{"compound": "CuAl", "space_group": "Cmcm", "method": "PET-OMat-S (machine-learned potential)", "ΔHf [eV/atom]": -0.18, "lab value": "CuAl (C2/m): formation enthalpy -9.8 kcal/mol, or -0.212 eV/atom (298 K)"}
{"compound": "C₅H₅BrNO₄Re", "space_group": "P1̄", "system": "under 1 GPa pressure", "method": "r2SCAN+D3(BJ)", "mean atomic volume [Å³ per atom]": 11.5, "lab value": "C5H5BrNO4Re (P-1) at ambient pressure: volume 12.58 Å³/atom (293 K, diffraction)"}
{"compound": "YPd2Sn2", "space_group": "P4/nmm", "method": "DFT-PBEsol", "ΔHf [eV/atom]": -0.75}
{"compound": "HfZnBi", "space_group": "I4/mmm", "method": "DFT-r2SCAN", "theoretical density [g cm⁻³]": 11.22, "⟨dNN⟩ [Å]": 2.912, "a-axis length [Å]": 4.342, "unit cell dimension c [Å]": 14.22, "average Hf-site bond length (12 nearest neighbors) [Å]": 3.035}
{"compound": "Mo₂VSe₆", "space_group": "C2/m", "method": "DFT-HSE06", "largest atomic spin magnetic moment [μB]": 1.152}
{"compound": "In₂Hf₂O₇", "space_group": "C2/m", "method": "DFT-r2SCAN", "mean atomic volume [Å³ per atom]": 15.0}
{"compound": "Cs2TaBr6", "space_group": "Fm-3m", "method": "DFT-PBEsol", "K0 [GPa]": 12}
{"compound": "Mn₅Ni", "space_group": "P6₃/mmc", "method": "DFT-PBEsol", "DOS within ~0.4 eV of EF [states/eV per atom]": 1.299, "degree of spin polarisation around EF [%]": 11.37, "largest atomic spin magnetic moment [μB]": 2.632}
{"compound": "KGdTe₂", "space_group": "R3̄m", "method": "DFT (LDA)", "largest atomic spin magnetic moment [μB]": 6.902}
{"compound": "HgMgSeTe", "space_group": "P3m1", "method": "DFT-PBEsol", "mean atomic volume [Å³ per atom]": 30.8}
{"compound": "CsYHgSe₃", "space_group": "Cmcm", "system": "-0.75% strain applied along the [010] axis", "method": "GW (G0W0@HSE06)", "theoretical minimum direct band gap [eV]": 2.818, "lab value": "unstrained CsYHgSe3 (Cmcm): band gap 2.54 eV (single crystal, (001) face, single-crystal optical absorption)"}
{"compound": "Sn4H6Cl10Si4", "space_group": "P-1", "method": "rVV10", "remark": "doubtful", "direction-averaged hole mass mh (harmonic mean) [m₀]": 4.842}
{"compound": "TiFe2In", "space_group": "P4/mmm", "system": "spins up-down-up-down", "method": "DFT-HSE06", "DOS within ~0.4 eV of EF [states/eV per atom]": 0.506, "largest atomic spin magnetic moment [μB]": 2.711}
{"compound": "Ge₃O₄", "space_group": "Pbam", "method": "DFT-PBEsol", "mean atomic volume [Å³ per atom]": 12.9}
{"compound": "Cd₂Zn₄SSe₅", "space_group": "Cm", "method": "DFT-HSE06", "theoretical minimum direct band gap [eV]": 2.070}
{"compound": "Cd₂InSn", "space_group": "P2₁/m", "method": "DFT-PBEsol", "DOS within ~0.4 eV of EF [states/eV per atom]": 0.430, "highest Γ-point phonon frequency of the simulation cell [cm-1]": 133.3}